formula, space group, system, functional, remark, result, measured
Ba3ZrSn2O9, P-3m1, -, DFT-PBE, -, elastic constant C33 256.3 GPa; elastic constant C44 89.07 GPa, -
monoclinic YAl3O6, #12, -, DFT-PBE, -, conduction-band effective mass 0.39 m_0, -
cubic Cs2AgScF6, #225, -, DFT-PBE, -, incompressibility 43 GPa, -
monoclinic PtLiAu2, #10, -, MACE-MPA-0 (machine-learned potential), -, frequency of the lowest Γ-point optical mode (negative values denote imaginary frequencies) 30.36 cm^-1, -
Cu2In3Sn, Amm2, at 1.5 GPa, DFT (r2SCAN), -, cell parameter a 4.392 Å; b 3.244 Å; c-axis length 17.14 Å; ρ 8.024 g cm⁻³; average nearest-neighbor distance 2.806 Å, -
GeSiO4, Cc, -1.6% biaxial strain in the (001) plane, revPBE, doubtful, hole conductivity effective mass (directional harmonic mean) 4.059 m_0, -
monoclinic Cs2PNO6, #6, -, PBE0@PBE, -, theoretical E_g^dir 5.873 eV, -
orthorhombic ZrVP, #62, -0.5% biaxial strain parallel to (100), DFT (r2SCAN), -, cell parameter a 6.633 Å; b 3.498 Å; c-axis length 7.856 Å; ρ 6.309 g cm⁻³; average nearest-neighbor distance 2.511 Å; shortest V–neighbor distance in the first coordination shell 2.433 Å, "ZrVP (Pnma): a = 6.602, b = 3.538, c = 7.908 Å (diffraction, on the paper's own axes)"
tetragonal Cd3BN3, #123, -, HSE03, -, theoretical E_g 0.00 eV, -
orthorhombic RuRhCo2, #65, +0.8% biaxial strain parallel to (001), PET-OMat-S (machine-learned potential), -, E(ε) − E(0) 1.938 meV/atom; mean in-plane stress (negative in compression) 3.079 GPa, -
indium monophosphide, -, +1% biaxial strain parallel to (001), GW (G0W0@PBE), -, theoretical E_g^dir 0.899 eV, "unstrained InP (zincblende, F-43m): band gap = 1.42 eV"
monoclinic VPdTe2S2, #10, -, PET-OMat-S (machine-learned potential), without LO-TO splitting, highest phonon wavenumber at q = 0 (without LO–TO splitting) 311 cm^-1, -